Simulation summary

Th9O10Te8 [I4/mmm]
functional: r²SCAN+rVV10
cell volume per atom: 21.0 Å³ per atom

CaIn2As2 [R-3m]
functional: r²SCAN
cell volume per atom: 26.9 Å³ per atom

RbSr2Co5Ge5 [P4/nmm]
functional: r²SCAN+rVV10
cell volume per atom: 20.1 Å³ per atom

Sc2TeS2 [R-3m]
functional: r²SCAN
cell volume per atom: 25.4 Å³ per atom

RbAlTe2 [I4/mcm]
functional: r²SCAN
cell volume per atom: 34.9 Å³ per atom

Ti2VO4 [Imma]
functional: r²SCAN
cell volume per atom: 11.0 Å³ per atom

CuNiAlBr6 [R3]
functional: r²SCAN
cell volume per atom: 25.7 Å³ per atom

Ni7PtGa16S32 [C2/m]
functional: r²SCAN+U+rVV10
cell volume per atom: 19.7 Å³ per atom

K2MgO2 [Ibam]
functional: HSE
cell volume per atom: 17.0 Å³ per atom

WIr8Tl [Cmmm]
functional: r²SCAN
cell volume per atom: 16.4 Å³ per atom

BeGeB2N4 [I-4]
functional: r²SCAN
cell volume per atom: 7.4 Å³ per atom

K7Cu5Au24 [Immm]
functional: r²SCAN
cell volume per atom: 21.0 Å³ per atom

PtAuGaSi [Pmn21]
functional: r²SCAN
cell volume per atom: 16.4 Å³ per atom

KNb13O33 [P1]
functional: r²SCAN
cell volume per atom: 14.2 Å³ per atom

Na3AlO2(O2) [Imma]
functional: r²SCAN
cell volume per atom: 14.6 Å³ per atom

Cu2PtI3 [Imm2]
functional: r²SCAN
cell volume per atom: 27.6 Å³ per atom

NaSrInO3 [C2/m]
functional: r²SCAN
cell volume per atom: 13.7 Å³ per atom

Cu10MnPd(PO4)4 [P1]
functional: r²SCAN
cell volume per atom: 11.9 Å³ per atom

CaYAlTiO6 [P-1]
functional: r²SCAN
cell volume per atom: 10.6 Å³ per atom

Ni7RhAs7Se8S [P1]
functional: r²SCAN
cell volume per atom: 16.8 Å³ per atom

MgHgZn2Te4 [I-4]
functional: r²SCAN+rVV10
cell volume per atom: 30.9 Å³ per atom

HgAsO3I [P-1]
functional: r²SCAN+rVV10
cell volume per atom: 20.0 Å³ per atom

TaNi12Si3 [Im-3m]
functional: GGA-PBEsol
cell volume per atom: 10.8 Å³ per atom

BaZnF4 [Cmc21]
functional: r²SCAN
cell volume per atom: 14.8 Å³ per atom
experiment: volume = 14.83 Å³/atom (150 K, diffraction)